Calculated properties

| Compound | Symmetry | Case | Functional | Remark | Result | observed |
|---|---|---|---|---|---|---|
| HfMo2C3 | P-3m1, No. 164 | - | r²SCAN | - | cell volume per atom 11 Å³ per atom | - |
| Mg2Ga | P4/nmm, No. 129 | - | r²SCAN | - | ΔH_f -0.1 eV atom⁻¹ | Mg2Ga (P-62c): formation enthalpy = -35.1 kJ/mol, or -0.12126 eV/atom (referred to solid Mg and solid Ga) |
| Hf2Ta2CN3 | P4mm, No. 99 | constrained to the Hf2Zr2CN3 lattice | r²SCAN | - | density of states within about 0.2 eV of the Fermi energy 0.343 states/eV per atom | - |
| hexagonal TiB2 | - | - | PET-OMat-S (machine-learned potential) | - | cell volume per atom 9 Å³ per atom | volume = 8.59 Å³/atom (diffraction) |
| ordered Cd0.2Hg0.8Te | R3m, No. 160 | - | HISS | - | computed band gap E_g 0.5 eV | Cd0.2Hg0.8Te (alloy, F-43m): band gap = 0.15 eV (295 K, standard empirical value) |
| NbW3 | Immm, No. 71 | - | LDA | - | density of states within about 0.2 eV of the Fermi energy 0.392 states/eV per atom; shear modulus (VRH average) 133.0 GPa; E_Hill 347.3 GPa; E − E(Fm-3m) 10.16 meV/atom; Voigt-Reuss-Hill Poisson ratio ν_VRH 0.306; polycrystalline P-wave velocity 5.282 km s⁻¹ | - |
| HfZr4S3Se7 | P3m1 | +1% uniaxial strain along [11-20] | r2SCAN+rVV10 | - | E(ε) − E(0) 0.903 meV/atom; uniaxial normal stress (compression negative) 1.163 GPa | - |
| Ba4SrAu2S7O | Cm, No. 8 | - | PBEsol | without LO-TO splitting | ω_max(Γ) 472 1/cm | - |
| Be2Zn | Fd-3m, No. 227 | - | PET-OMat-S (machine-learned potential) | - | shear modulus (VRH average) 79.36 GPa; E_Hill 190.8 GPa; C11 217.4 GPa; C12 51.47 GPa; C44 77.05 GPa; Voigt-Reuss-Hill Poisson ratio ν_VRH 0.202 | - |
| Sr3BPO3 | P63/mmc, No. 194 | - | PET-MAD-S 1.6 (machine-learned potential) | - | cell volume per atom 19 Å³ per atom | volume = 19.02 Å³/atom (diffraction) |
| Ta2NiAu | P4mm | - | r²SCAN | - | density of states within about 0.2 eV of the Fermi energy 0.590 states/eV per atom; mean Fermi velocity ⟨v_F⟩ 3.039 10⁵ m/s; ħω_p (directional average) 3.454 eV; basal-plane Drude plasma energy ħω_p 3.935 eV; bare c-axis plasma frequency ω_p,c 2.196 eV; mean ρ_0 × λ over crystal directions 16.09 10⁻¹⁶ Ω m² | - |
| TiMoPd | P4/nmm, No. 129 | - | HSE06 | - | C33 238.9 GPa; C44 89.04 GPa; Voigt-Reuss-Hill Poisson ratio ν_VRH 0.311; polycrystalline P-wave velocity 5.756 km s⁻¹; transverse sound velocity v_t of the polycrystalline aggregate 3.013 km s⁻¹; Debye temperature Θ_D from the average sound velocity 403.7 K | - |
| ZnSc2In | Cmcm | - | optB88-vdW | doubtful: the cells may differ in a second way, such as a distortion that only some of them made, so their differences needn't come from the stated change | density of states within about 0.2 eV of the Fermi energy 0.840 states/eV per atom | - |
| K3RbSeTe | R3m, No. 160 | - | PBEsol | - | transverse sound velocity v_t of the polycrystalline aggregate 1.627 km s⁻¹; Debye temperature Θ_D from the average sound velocity 156.0 K | - |
| Ca2Zn2SiGa | P-6m2, No. 187 | - | PET-OMAD-S (machine-learned potential) | - | bulk modulus B_0 47 GPa | - |
| PtCu3 | P63/mmc | - | PBEsol | without LO-TO splitting | ω_max(Γ) 244 1/cm | - |